First-principles data

compound & symmetry & measured & functional & calculated band gap [eV] \\
\hline
Au2SO4 & Ccce & - & r²SCAN+D4 & 2.06 \\
Cd₃(SeO₃)₂(SeO₄) & P2₁, monoclinic & band gap 4.39 eV (298 K, UV-vis diffuse reflectance) & DFT-HSE06 & 4.97 \\
CsWO3(OH) & P21/c & - & DFT-r2SCAN & 3.94 \\
TlCl & Pm-3m & band gap 3.25 eV (CsCl structure, 4.2 K, indirect, X6+ to R6-) & G0W0 with spin-orbit coupling & 3.16 \\
orthorhombic K₃SbS₄ & - & - & DD-r²SCANH with spin-orbit coupling & 4.47 \\
Mn₂ZnAs₂ & P4̄m2, tetragonal & - & r²SCAN+rVV10 & 0.00 \\
ordered GaSe₀.₅S₀.₅ & P3m1, trigonal & - & DFT-HSE06 & 2.06 \\
BaGe₂Cl₆ & P3̄, trigonal & - & DFT-HSE06 & 4.47 \\
CsLi2Cl3 & Cmcm & - & DFT-HSE06 & 6.98 \\
PbS₃ & P4̄2₁m, tetragonal & - & DFT-HSE06 & 1.14 \\
NaBiP₂S₆ & P2₁, monoclinic & - & DFT-HSE06 & 2.98 \\
LiBr3·2H2O & P2/m & - & DFT-HSE06 & 2.89 \\
ordered MgSe₀.₅S₀.₅ & P4̄m2, tetragonal & - & DFT-HSE06 & 3.83 \\
RbAgO & I4/mmm & - & DFT-HSE06 & 2.85 \\
NaLu(SeO4)2 & C2/m & - & DFT-HSE06 & 5.81 \\
Hg3SbS4Cl & R3 & - & DD-RSH-CAM with spin-orbit coupling & 3.18 \\